Calculated properties

* CuIn3Sb2Te2 (P-4m2, no. 115): r²SCAN+rVV10 E_form of the lowest-energy stoichiometric antisite pair 0.31 eV
* Sr3Ga2O6 (R-3m): HSE06 hybrid DFT calculated band gap Eg 4.4 eV
* H4La2Se (P-3m1, no. 164): r2SCAN meta-GGA bulk modulus K 67 GPa
* AlBrO3Sr2 (P2_1/c, no. 14): r2SCAN meta-GGA bulk modulus K 53 GPa
* (001) Cu2Ge4Tb3 surface (C2/m, no. 12): r2SCAN meta-GGA non-dissociative H2O adsorption energy with the r2SCAN functional -0.98 eV
* InSnTe (R-3m, no. 166): HSE06 hybrid DFT calculated direct gap Eg^dir 0.33 eV, calculated electronic band gap Eg with SOC included 0.20 eV
* GeHf3O8 (I-42m, no. 121): derived from HSE06, and from the study of self-trapping (r²SCAN+rVV10, with the carrier's self-interaction removed), with any spin-orbit correction calculated bandgap with any SOC correction, minus the depth of the hole polaron level 4.83 eV
* bismuth oxysulfide (Bi2O2S) (Pnnm, no. 58): r2SCAN meta-GGA density ρ 8.87 g cm⁻³, ΔE vs. competing phases -29 meV atom⁻¹, E_coh per atom 3.68 eV/atom
* scandium(III) oxide (Sc2O3) (R-3c, no. 167), Rb_i: r2SCAN meta-GGA (remark: with one Sc atom pushed out of its site) change in cell volume induced by one extra rubidium atom 27.2 Å3
* Cu3P7Sn (P2_1/m, no. 11): r²SCAN, without spin-orbit coupling, at 300 K DOS effective mass of electrons mde 0.45 mₑ, hole density-of-states effective mass 1.01 mₑ
* Be8Mg7MoP32Si16 (I-4, no. 82): r2SCAN meta-GGA ΔHf -0.4 eV/atom
* Hf15SbN8 (Imm2): r2SCAN meta-GGA ΔHf -1.2 eV/atom
* (103) ThCr2Si2-type Ir2Si2Y surface: DFT (PBEsol) WF 4.4 eV
* Ag2HgSe4Si (I-42m, no. 121): HSE06 hybrid DFT calculated direct gap Eg^dir 0.99 eV
* AgMnF4 (P21/c): r²SCAN+U density ρ 5.08 g cm⁻³, ΔE vs. competing phases -13 meV atom⁻¹
* Ag2BeS4Si (I-4, no. 82): r²SCAN+rVV10 ΔHf -0.7 eV/atom
* (001) Ag2GeTe4Tl2 surface (Ibam, no. 72): r2SCAN meta-GGA surface energy σ 0.2 J m⁻²
* Cd2OTe (I-42d, no. 122): HSE06 hybrid DFT calculated direct gap Eg^dir 0.61 eV
* Sc5Se2 (C2/c), (100) surface: r2SCAN meta-GGA surface energy σ 1.1 J m⁻²
* La2MoO6 (I4_1/acd, no. 142): r²SCAN+rVV10 volume per atom 15 Å³/atom; vs expt.: La2MoO6 (I-42m): volume 14.85 Å³/atom (diffraction)
* (112) GePbSn2 surface (I-42d, no. 122): r²SCAN+rVV10 surface energy σ 0.7 J m⁻²
* Ga4La3Pd4 (Immm, no. 71): r2SCAN meta-GGA shear modulus G 21 GPa, Young's modulus E 59 GPa
* Mo7W5 (P2/m, no. 10): r2SCAN meta-GGA volume per atom 16 Å³/atom
* Y2Re3Si5 (P4/mnc): r2SCAN meta-GGA ΔHf -0.6 eV/atom